tetragonal SrMgRh$_{2}$Ge$_{2}$ (space group P4mm), Ge-site As ($\mathrm{As_{Ge}}$) (site 1 of 2), site fraction 1/8 / r2SCAN meta-GGA / lattice constant a: 4.090 Å / lattice constant c: 7.363 Å / mean distance from the doped site to its 4 nearest neighbours: 2.504 Å / change in volume per atom: -0.251 %
tetragonal Ta$_{2}$Ru$_{3}$Co$_{3}$ (space group P$\bar{4}$m2), Ta-site Zr ($\mathrm{Zr_{Ta}}$) (next to 8 Co and 4 Ru), site fraction 1/8 / r2SCAN meta-GGA / lattice constant a: 3.771 Å / lattice constant c: 7.467 Å / mean distance from the doped site to its 12 nearest neighbours: 2.679 Å / change in volume per atom: 0.750 %
Mn3Al5 (space group P4/mmm) / DFT (PBEsol) / lattice constant a: 2.992 Å / lattice constant c: 11.47 Å / density: 4.848 g/cm³ / mean distance to the nearest neighbour: 2.496 Å / mean distance from Mn to its 8 nearest neighbours: 2.509 Å
monoclinic InGa$_{7}$As$_{8}$ (space group Pm) / r2SCAN meta-GGA / lattice constant a: 7.010 Å / lattice constant b: 4.047 Å / lattice constant c: 13.42 Å
hexagonal SrAuP (space group P$\bar{6}$m2), Au-site Ag ($\mathrm{Ag_{Au}}$), with 12.5% silver / r2SCAN meta-GGA / lattice constant a: 4.311 Å / lattice constant c: 4.340 Å / mean distance from the doped site to its 3 nearest neighbours: 2.497 Å / change in volume per atom: 0.156 %
wurtzite-stannite Cu$_{2}$ZnSiSe$_{4}$, Zn-site Cd ($\mathrm{Cd_{Zn}}$), with 12.5% cadmium / HSE06 hybrid DFT / lattice constant a: 7.809 Å / lattice constant b: 6.839 Å / lattice constant c: 6.498 Å / mean distance from the doped site to its 4 nearest neighbours: 2.641 Å / change in volume per atom: 0.737 %
Al2B3N5 (space group Imm2), Ga substituting for B (site 2 of 2), 16.7% Ga / HSE06 hybrid DFT / lattice constant a: 2.831 Å / lattice constant b: 14.21 Å / lattice constant c: 4.002 Å / mean distance from the doped site to its 4 nearest neighbours: 1.888 Å / change in volume per atom: 7.435 %
spinel Ni$_{2}$GeO$_{4}$, Ni-site Be ($\mathrm{Be_{Ni}}$), site fraction 1/8 / r2SCAN meta-GGA / lattice constant a: 8.171 Å / mean distance from the doped site to its 6 nearest neighbours: 1.978 Å / change in volume per atom: -1.878 %
rhombohedral Sb$_{2}$Se$_{2}$Te (space group R$\bar{3}$m) / r²SCAN+rVV10 / lattice constant a: 4.116 Å / lattice constant c: 29.78 Å; vs experiment: a = 4.105 Å (tetradymite type)
cubic IrCo$_{2}$Ga (space group F$\bar{4}$3m), Co-site Mn ($\mathrm{Mn_{Co}}$) (next to 4 Co and 4 Ir), with 25% manganese / DFT (PBEsol) / lattice constant a: 5.833 Å / mean distance from the doped site to its 8 nearest neighbours: 2.538 Å / change in volume per atom: 1.356 %
orthorhombic RuPdGeSi (space group Pmn2$_{1}$) / r2SCAN meta-GGA / lattice constant a: 3.165 Å / lattice constant b: 5.681 Å / lattice constant c: 6.503 Å / density: 8.753 g/cm³ / mean distance to the nearest neighbour: 2.445 Å / shortest distance between two atoms: 2.402 Å
rhombohedral In$_{6}$Sn (space group R$\bar{3}$) / DFT (PBEsol) / lattice constant a: 14.05 Å / lattice constant c: 3.186 Å / density: 7.391 g/cm³ / mean distance to the nearest neighbour: 3.181 Å / shortest distance between two atoms: 3.181 Å
Si-I, substitutional Cl dopant ($\mathrm{Cl_{Si}}$), site fraction 1/32 / r2SCAN meta-GGA / lattice constant a: 5.471 Å / mean distance from the doped site to its 4 nearest neighbours: 2.733 Å / change in volume per atom: 1.742 %
YRh4Si2 (space group P42/mnm), As substituting for Si, 1 in 8 / r2SCAN meta-GGA / lattice constant a: 7.608 Å / lattice constant c: 3.742 Å / mean distance from the doped site to its 6 nearest neighbours: 2.475 Å / change in volume per atom: 0.608 %
tetragonal TaAuAl (space group P4/nmm) / r2SCAN meta-GGA / lattice constant a: 3.413 Å / lattice constant c: 8.788 Å / density: 13.13 g/cm³ / mean distance to the nearest neighbour: 2.710 Å / shortest distance between two atoms: 2.704 Å
hexagonal PtNi$_{3}$ (space group P6$_{3}$/mmc), Ni-site Co ($\mathrm{Co_{Ni}}$), site fraction 1/18 / DFT (PBEsol) / lattice constant a: 5.102 Å / lattice constant c: 4.145 Å / mean distance from the doped site to its 12 nearest neighbours: 2.538 Å / change in volume per atom: 0.050 %
tetragonal MgAu$_{2}$Sn (space group P4/mmm) / r2SCAN meta-GGA / lattice constant a: 3.602 Å / lattice constant c: 6.008 Å
LaSbP2 (space group Cm), Ca substituting for La, 1 in 9 / r2SCAN meta-GGA / lattice constant a: 11.42 Å / lattice constant b: 3.959 Å / lattice constant c: 4.362 Å / mean distance from the doped site to its 9 nearest neighbours: 3.192 Å / change in volume per atom: -0.424 %
hexagonal ZnMoN$_{2}$ (space group P6$_{3}$mc) / r2SCAN meta-GGA / lattice constant a: 2.915 Å / lattice constant c: 11.41 Å
tetragonal RhSn$_{2}$ (space group I4/mcm), Sn-site Bi ($\mathrm{Bi_{Sn}}$), site fraction 1/16 / r2SCAN meta-GGA / lattice constant a: 6.446 Å / lattice constant c: 5.753 Å / mean distance from the doped site to its 15 nearest neighbours: 3.273 Å / change in volume per atom: 1.122 %
orthorhombic MoCoGe$_{4}$ (space group Pmc2$_{1}$) / r2SCAN meta-GGA / lattice constant a: 3.455 Å / lattice constant b: 8.090 Å / lattice constant c: 6.354 Å
monoclinic PNO (space group Cc), O-site F ($\mathrm{F_{O}}$), site fraction 1/12 / r2SCAN meta-GGA / lattice constant a: 6.789 Å / lattice constant b: 6.425 Å / lattice constant c: 4.841 Å / change in volume per atom: 2.335 %
hexagonal Cr$_{4}$GeC$_{2}$P (space group P$\bar{6}$m2) / r2SCAN meta-GGA / lattice constant a: 3.000 Å / lattice constant c: 11.59 Å
rhombohedral Ga$_{2}$Al$_{3}$N$_{3}$P$_{2}$ (space group R3m), P-site Si ($\mathrm{Si_{P}}$) (next to 1 Al and 3 Ga), site fraction 1/8 / r2SCAN meta-GGA / lattice constant a: 3.383 Å / lattice constant c: 43.01 Å / mean distance from the doped site to its 4 nearest neighbours: 2.305 Å / change in volume per atom: 0.004 %
orthorhombic La$_{6}$Sc$_{3}$Pd$_{2}$Ir$_{10}$Sb$_{9}$ (space group C222), dopants close together / r2SCAN meta-GGA / lattice constant a: 6.174 Å / lattice constant b: 18.98 Å / lattice constant c: 11.17 Å / shortest distance between the two Pd atoms: 3.087 Å
α-BeO, Be-site Co ($\mathrm{Co_{Be}}$), site fraction 1/36 / r2SCAN meta-GGA / lattice constant a: 2.708 Å / lattice constant c: 4.395 Å / mean distance from the doped site to its 4 nearest neighbours: 1.883 Å / change in volume per atom: 1.872 %
tetragonal LiAg$_{3}$I$_{4}$ (space group I$\bar{4}$2m) / r2SCAN meta-GGA / lattice constant a: 6.535 Å / lattice constant c: 13.06 Å
trigonal ZrTiMn$_{4}$ (space group P$\bar{3}$m1) / DFT (PBEsol) / lattice constant a: 4.765 Å / lattice constant c: 7.907 Å / density: 7.665 g/cm³ / mean distance to the nearest neighbour: 2.483 Å / shortest distance between two atoms: 2.316 Å
Sr2Mg6Zn3 (space group P-62m) / r2SCAN meta-GGA / lattice constant a: 8.579 Å / lattice constant c: 4.445 Å / density: 3.031 g/cm³ / mean distance to the nearest neighbour: 2.872 Å / shortest distance between two atoms: 2.708 Å
NbPd4 (space group I4/m) / r2SCAN meta-GGA / lattice constant a: 6.296 Å / lattice constant c: 3.847 Å
orthorhombic TaPtSi (space group Pnma) / r2SCAN meta-GGA / lattice constant a: 6.434 Å / lattice constant b: 3.801 Å / lattice constant c: 7.397 Å / density: 14.84 g/cm³ / mean distance to the nearest neighbour: 2.471 Å / mean distance from Si to its 9 nearest neighbours: 2.599 Å; vs experiment: a = 6.399, b = 3.815, c = 7.367 Å (powder XRD, on the paper's own axes)
ε-Ti$_{2}$N, Ti-site vanadium, with 6.25% vanadium / r2SCAN meta-GGA / lattice constant a: 4.919 Å / lattice constant c: 3.013 Å / mean distance from the doped site to its 3 nearest neighbours: 2.027 Å / change in volume per atom: -0.975 %